DFT results

compound, space group, method, remark, result, observed
monoclinic SnZnGe₂O₆, "C2/c, No. 15", r2SCAN shifted to the HSE06 gap, -, b-axis refractive index at 589 nm 1.92; real part of the refractive index at 589 nm with the electric field 12° off the a axis 1.95; refractive index at 589 nm at 32° to the c axis 2.02, -
tetragonal PdLaSi₃, "I4mm, No. 107", DFT (r2SCAN), "metallic, and in good metals electrons carry most of the heat", K/G 1.92; speed of sound (longitudinal) 5.65 km s⁻¹; transverse wave speed cT 3.13 km s⁻¹; average speed of sound 3.49 km s⁻¹; θ_Debye 393 K; minimum lattice thermal conductivity κ_min 0.95 W m-1 K-1, "Debye temperature = 397 K (tetragonal BaNiSn3-type, powder, calorimetric, specific heat)"
monoclinic Ga₂Ni₄La₂Sr, "C2/m, No. 12", DFT (r2SCAN), -, interband contribution to ε2 at 0.5 eV 71; interband contribution to ε2 at 0.75 eV 49; interband contribution to ε2 at 1 eV 36; interband contribution to ε2 at 1.25 eV 24; interband contribution to ε2 at 1.5 eV 19; interband contribution to ε2 at 2 eV 18, -
tetragonal Ir₄NiTi₅, "P4/mmm, No. 123", DFT (r2SCAN), -, mean Bader atomic volume of titanium 9.1 Å^3; mean Bader atomic volume of nickel 16.2 Å^3; mean Bader atomic volume of iridium 21.0 Å^3, -